Computed values

With HSE06@PBE, we obtain for MgZn4O5 [R3m] a calculated maximum bandgap in the neighbourhood of the Fermi energy of 2.642 eV and a calculated occupied-unoccupied gap of 2.642 eV. Experiment gives Zn0.8Mg0.2O (alloy, wurtzite, P63mc) an optical gap of 3.75 eV (film, 300 K, nominal composition, Mg fraction 0.1725 by EDX, Tauc plot of absorption). Calculations on a Fe₂CoAl(110) slab [P4/mmm, no. 123] (5.7 Å thick layer) with PBEsol yield a workfunction of 4.74 eV. With r²SCAN, we obtain for the (11-20) surface of AuCuSn2 [P-6m2] (8.5 Å film) an electronic DOS in a window of about ±0.2 eV centered on the Fermi energy of 0.344 states/eV per atom. With PBEsol, we obtain for the (100) surface of Mg2SnSiN4 [I-4] (11.8 Å film) a surface energy per unit area of 2.91 J m-2. With r²SCAN+D4, we obtain for ordered In₀.₅Ga₀.₅S [P6₃mc, no. 186] a mean atomic volume of 24.1 Å³/atom. Calculations on the (11-20) surface of HfMoN2 [P-6m2] (3.6 Å film) with PBEsol yield a surface energy per unit area of 1.63 J m-2. Calculations on C on the N site (next to 3 Cr and 3 W) in W₂MoCrN₄ [Cm, no. 8] (sublattice concentration 1/12) with r²SCAN (remark: doubtful) yield a total spin magnetic moment of the cell of 6.628 μ_B. Calculations on a wurtzite zinc sulfide(101̄0) slab [P6₃mc, no. 186] (10.0 Å thick layer) with PBE0@PBE yield a conduction band minimum below the vacuum level of 3.12 eV. When ZnS (zincblende, F-43m) is measured, the electron affinity is 3.9 eV. With PBEsol, we obtain for the (001) surface of IrS2 [Pa-3] (8.5 Å film) an electronic DOS in a window of about ±0.2 eV centered on the Fermi energy of 0.456 states/eV per atom. Calculations on ordered Ge₀.₅Si₀.₅P [Cm, no. 8] with MACE-MPA-0+D3(BJ) (machine-learned potential) yield a frequency of the lowest Γ-point optical mode (negative values denote imaginary frequencies) of 66.02 cm-1. With PBE0@PBE, we obtain for a neutral O interstitial in InGa₃Al₂N₆ [P3m1, no. 156] (36-atom supercell) a calculated maximum bandgap in the neighbourhood of the Fermi energy of 2.961 eV and a calculated occupied-unoccupied gap of 2.961 eV. Calculations on NaLiTaNbO₆ [R3, no. 146] with SCAN yield a reciprocal of the direction-averaged inverse hole effective mass of 2.803 m_e. Calculations on the (11-20) surface of SnGe4C [P3m1] (7.7 Å film) with PW91 (remark: doubtful: it includes the strain energy of another functional's geometry) yield a surface energy per unit area of 0.31 J m-2. With r²SCAN, we obtain for AgLi3 [Fm-3m] a calculated band gap of 0.00 eV. Calculations on InGaPSb [R3m] with PBE yield an electronic DOS in a window of about ±0.4 eV centered on the Fermi energy of 0.156 states/eV per atom. With PBE, we obtain for the (10-10) surface of HfTiN2 [P-3m1] (10.5 Å film) an electronic DOS in a window of about ±0.2 eV centered on the Fermi energy of 0.426 states/eV per atom. With LDA, we obtain for In₄Al₃GaN₈ [Pm, no. 6] a mean atomic volume of 12.7 Å³/atom. Calculations on Hf substituting for Zr in ZrTaAlC [P-6m2] (25% Hf) with PBE yield an electronic DOS in a window of about ±0.4 eV centered on the Fermi energy of 0.340 states/eV per atom. Calculations on β-GaS [P63/mmc] (under -2.25% of biaxial strain in the (0001) plane) with PBE+D3(BJ) yield an a of 3.506 angstrom and a unit-cell edge length c of 15.60 angstrom. Measurements on unstrained GaS (GaS type, P63/mmc) find a = 3.587 Å. With PBEsol+D3(BJ), we obtain for Cd₃F₂Br₃Cl [Fmm2, no. 42] (remark: doubtful: it relaxed to a cell whose proportions differ from the given one's by over 8%) a reciprocal of the direction-averaged inverse hole effective mass of 1.832 m_e, a frequency of the highest optical mode at Γ in the computed cell of 475.5 cm-1 and a ΔH_mix relative to Cd₃F₂Br₄ (I4/mmm) and Cd₃F₂Cl₄ (I4/mmm) of -6.704 meV atom⁻¹. With PBE, we obtain for 3C-germanium carbide a frequency of the highest optical mode at Γ in the computed cell of 726.8 cm-1 and a mixing enthalpy (reference states: Ge and C, both in space group Fd3̄m) of 371.6 meV atom⁻¹. Calculations on SnSi₂Ge₃ [I4̄m2, no. 119] with PET-MAD-S 1.6 (machine-learned potential) yield a mean atomic volume of 23.7 Å³/atom. Calculations on a Ge₄SSeTe₂(010) slab [Cm, no. 8] (8.0 Å thick layer) with PBEsol yield an E_vac − E_VBM of 4.71 eV. With CHGNet 0.3.0 (machine-learned potential), we obtain for layered hexagonal aluminum nitride a mean atomic volume of 9.9 Å³/atom. In experiments on AlN (P63mc), the volume is 10.43 Å³/atom (diffraction).